Calculated properties

| Compound | Symmetry | Case | measured | Method | Result |
|---|---|---|---|---|---|
| Li3Ga3NbO8 | #166 | - | - | MACE-MPA-0 (machine-learned potential) | lowest optical phonon frequency at Γ (imaginary shown as negative) 68.29 cm⁻¹ |
| cubic SrTiO3 | Pm-3m | at 4 GPa | SrTiO3 (Pm-3m): electron mass 1.5 mₑ (a cyclotron mass, at a low temperature, by quantum oscillations, on electron-doped single crystals) | revPBE | effective mass of electrons 0.60 m_0 |
| ordered Cd0.5Zn0.5S0.5Se0.5 | #156 | - | - | PBE | E_f -0.66 eV/atom |
| CsCl-type VMn | - | -2% (001) biaxial strain | unstrained VMn (Pm-3m): volume 12.19 Å³/atom (diffraction) | PBE | mean atomic volume 11.6 A^3/atom |